DFT results

Formula; Symmetry; System; Theory; Remark; Result; measured
Mg2RuH6; Fm-3m; neutral Ru vacancy, 72-atom cell; GGA-PBEsol; -; "mean outward shift of the defect site's first shell of neighbours -0.264 Å; largest shift of a host atom 0.329 Å"; -
Al2NAs; Pmn21; -; r2SCAN meta-GGA; -; density of states within about 0.4 eV of the Fermi level 0.058 states/eV per atom; -
TaMoN; R3m; (11-20) surface, 7.4 Å film; MACE-MPA-0 (machine-learned potential); -; surface energy 2.18 J/m2; -
Ge2Bi2S5; P-3m1; -; rVV10; without LO-TO splitting; highest zone-center phonon frequency 261 cm-1; -
HfGeN2O; Cm; S on the N site (next to 2 Ge and 1 Hf), 1 in 14; r2SCAN meta-GGA; -; substitution energy 0.88 eV; -
KTbS2; R-3m; -; r2SCAN meta-GGA; -; largest spin moment on one atom 5.811 μB; -
Ni2Cu7; P-62m; neutral Cu antisite on the Ni site, 27-atom cell, Ni-rich; r2SCAN meta-GGA; -; formation energy -0.31 eV; -
Sr3HfV2O9; P-3m1; Fe substituting for V, 1 in 4; r2SCAN meta-GGA; doubtful; substitution energy 3.30 eV; -
ordered GaTe0.25Se0.5S0.25; P3m1; Cl on the S site, 1 in 4; PET-OMat-S (machine-learned potential); doubtful: it includes the strain energy of another functional's geometry; substitution energy 0.15 eV; -
Sc3Se; P1; neutral C interstitial, 32-atom cell, Sc-rich; GGA-PBEsol; doubtful: it relaxed to a cell whose proportions differ from the given one's by over 8%; formation energy -0.26 eV; -
NaBa3P; P63/mmc; -; GGA-PBEsol; -; density of states within about 0.4 eV of the Fermi level 1.115 states/eV per atom; -
MgRu2Ge2; P4/mbm; Au on the Ru site, 1 in 12; GGA-PBEsol; -; substitution energy 1.21 eV; -
Zr2TiS6; P-3m1; -; DFT-LDA; -; "calculated widest gap near the Fermi level 0.308 eV; calculated gap between filled and empty levels 0.308 eV"; -
BeZn2Te3; -; (100)-cut slab, about 8 Å thick ({110} on the underlying cubic axes); HSE06 hybrid DFT; -; ionization energy 5.73 eV; -
PbVAsO6; P312; neutral vanadium self-interstitial, 27-atom cell; r²SCANh; -; "net spin moment of the cell 5 μB; largest spin moment on one atom 1.851 μB"; -
RbY2TlS4; P-6m2; (11-20) surface plane, 8.0 Å film; GGA-PBEsol; -; surface energy 0.64 J/m2; -
BaCoGa6; P4/mmm; -; vdW-DF-cx; -; density of states within about 0.4 eV of the Fermi level 0.511 states/eV per atom; -
ZrTiV3Ir; R3m; -; optB88-vdW; -; volume 15.8 Å³/atom; -
IrCo; I41/amd; (001) surface plane, 3.7 Å film; r2SCAN meta-GGA; doubtful; net magnetic moment 1.46 μB/atom; -
Pb3CdSSe3; P1; neutral Cd antisite on the Pb site (site 1 of 3), 32-atom cell, from the pure elements; GGA-PBEsol; -; formation energy 0.21 eV; -
YTaN2O; Pmc21; (110) surface, 9.0 Å film; mBEEF; -; calculated smallest direct gap 2.093 eV; bulk YTaN2O (alloy, Pnma): band gap 2.1 eV (diffuse reflectance)
Mg3N2; Ia-3; Fe substituting for Mg, 1 in 24; PET-OMat-S (machine-learned potential); -; substitution energy 2.21 eV; -
TiMo3S2Te6; P3m1; Bi substituting for Te (site 1 of 6), 1 in 24; r²SCAN+rVV10; -; density of states within about 0.4 eV of the Fermi level 0.276 states/eV per atom; -
Ni9Ga3B2C; P-3m1; -; HSE06 hybrid DFT; doubtful: the cell and its end members may not have kept one structure; energy of mixing from Ni3GaC and Ni3GaB in the Pm-3m structure 4.144 meV/atom; -
Nb; -; Ba at a substitutional site, 6.25% Ba; r²SCAN+SOC; -; density of states within about 0.4 eV of the Fermi level 1.256 states/eV per atom; -
Cd8S3Se3Te2; Pm; neutral Se vacancy (site 1 of 2), 32-atom cell; HSE06 hybrid DFT; -; "calculated widest gap near the Fermi level 1.840 eV; calculated gap between filled and empty levels 1.840 eV"; -
MgMoN2; P63/mmc; Pb substituting for Mo, 1 in 8; optPBE-vdW; -; "calculated widest gap near the Fermi level 0.322 eV; calculated gap between filled and empty levels 0.076 eV"; -
TiW3N4; Imm2; (100) surface plane, 7.1 Å film; r2SCAN meta-GGA; -; surface energy 2.54 J/m2; -
Sn2Si3C2Ge3; I-4m2; -; HSE06 hybrid DFT; doubtful: the average over energy may be far from the value at the Fermi level itself, and can even change the other way; density of states within about 0.4 eV of the Fermi level 0.048 states/eV per atom; -
ZrTi4NbN6; P3m1; neutral O at an interstitial site, 48-atom cell, from the pure elements; HSE06 hybrid DFT; doubtful: it includes the strain energy of another functional's geometry; formation energy 1.02 eV; -
TiFeCoGa; F-43m; (110) surface plane, 8.1 Å film; r2SCAN meta-GGA; doubtful; work function 4.57 eV; -
β′-MoO3; -; -; HSE06 hybrid DFT; -; "calculated widest gap near the Fermi level 2.821 eV; calculated gap between filled and empty levels 2.821 eV"; MoO3 (orthorhombic layered, Pnma): band gap 3.0 eV